Computed values

Calculations on Cu1 Sn1 Zr1 (space group Pnma) with DFT (r2SCAN) yield a ρ$_{calc}$ of 8.12 g/cm^3, a signed distance to the hull of all other phases (positive above) of -28 meV per atom, a cohesive energy of the solid of 4.71 eV per atom and a Fermi-level density of states of 0.38 per eV per atom.

With r2SCAN+rVV10, we obtain for Sr2CuTeO6 (space group I4/m) a theoretical band gap of 0.79 eV.

With r2SCAN+rVV10, we obtain for Fe1 Pb23 Sn8 Te32 (space group Cm) a ρ$_{calc}$ of 7.64 g/cm^3, a signed distance to the hull of all other phases (positive above) of 20 meV per atom, a cohesive energy of the solid of 3.28 eV per atom and a Fermi-level density of states of 0.00 per eV per atom.

Calculations on α-B with hybrid DFT (HSE06) yield a theoretical minimum direct band gap of 2.50 eV. As measured, B (amorphous) has a smallest direct gap of 1.38 eV (film, from spectral dependence of imaginary permittivity, optical constants).

Calculations on As1 Cd2 Cl2 (space group P2$_1$/c) with hybrid DFT (HSE06) yield a theoretical minimum direct band gap of 2.10 eV and a theoretical E$_g$^SOC of 1.91 eV.

Calculations on C14 Laves phase TiFe$_2$ with DFT (r2SCAN) yield a maximum local magnetic moment of 2.56 Bohr magnetons, a magnetisation μ$_{0M}$ of 1.00 T and an abs(P(E$_F$)) of 11 %. In experiments on it, the ordered moment is 1.4 μB (for Fe, the largest, on the 6h site, at 4 K).

Calculations on Ta2Cu (space group P4/nmm) with DFT (r2SCAN) yield a magnetic moment per atom of 0.00 μ_B/atom.

Calculations on V7Zn (space group R-3m) with DFT (r2SCAN) yield a bulk modulus B$_0$ of 135 GPa.

Calculations on an Er1 Na1 P2 S6(0001) slab (space group P-31c) (slab: large) with the study of adsorption in HSE06 (starting from r2SCAN+rVV10's structures) yield an energy of adsorption of CO from the Heyd–Scuseria–Ernzerhof (HSE06) functional of 0.01 eV.

With a hydrogen-like model (on r2SCAN's band mass), we obtain for interstitial Li in Cu6 S8 Se4 Sn3 Zn3 (space group Cm) (remark: a hydrogen-like estimate) a donor level below the CBM of 0.01 eV and a distance of the deepest charge transition level from the closer band edge of 0.01 eV.

With r2SCAN+rVV10, we obtain for ordered Mg$_{0.75}$Zn$_{0.25}$S (space group Pmn2$_1$) a ΔH$_f$ of -1.47 eV per atom.

Calculations on the (0001) surface of Ba7CaPt8Te8O48 (space group P312) with DFT (r2SCAN) (remark: may be polar) yield a surface energy per unit area of 1.72 J/m².

With DFT (r2SCAN), we obtain for a Cu1 Ir1 Mg2 O6(110) slab (space group P2$_1$/c) a surface energy per unit area of 1.27 J/m².

Calculations on a neutral O vacancy in TiSnO4 (space group P-421m) (O-rich) with DFT (r2SCAN) yield a defect formation energy of 4.20 eV.

Calculations on N6 W1 Zr3 (space group Cmc2$_1$) with DFT (r2SCAN) yield an electronic dielectric constant of 8.71, a minimum optical phonon frequency at q = 0 of 88 cm⁻¹ and a highest phonon frequency at Γ with the non-analytical term correction of 946 cm⁻¹.

With RPBE, we obtain for a Ni5 Sc1(0001) slab (space group P6/mmm) (slab: large) an O adsorption energy (RPBE) of -0.847 eV.

Calculations on a neutral Al vacancy in Al1 C3 Zr4 (space group P6$_3$/mmc) with DFT (r2SCAN) yield a M$_{tot}$(with vacancy) − M$_{tot}$(pristine) of 0.00 Bohr magnetons.

With hybrid DFT (HSE06), we obtain for Zn3In2Se6 (space group R3) a theoretical band gap of 1.88 eV.

With DFT (r2SCAN), we obtain for a C3 N4 Ti8(100) slab (space group C2/m) (slab: large) an E$_{ads}$(F) from r2SCAN of -3.006 eV.

Calculations on the (10-13) surface of MgNb2Ru3 (space group P-3m1) with DFT (r2SCAN) yield a surface energy per unit area of 2.55 J/m².

Calculations on Ga4 Li1 Ni3 (space group R-3m) with DFT (r2SCAN) yield a ΔH$_f$ of -0.36 eV per atom.

With DFT (r2SCAN), we obtain for a N6 Ti5 Zn1(131) slab (space group C2/m) a surface energy per unit area of 1.34 J/m².

Calculations on Ba1 Ge2 Mg5 (space group Immm) with DFT (r2SCAN) yield a lowest energy change on exchanging the positions of two dissimilar atoms of 2.27 eV.

Calculations on a bct Fe$_3$B(001) slab with DFT (r2SCAN) yield a surface energy per unit area of 2.67 J/m².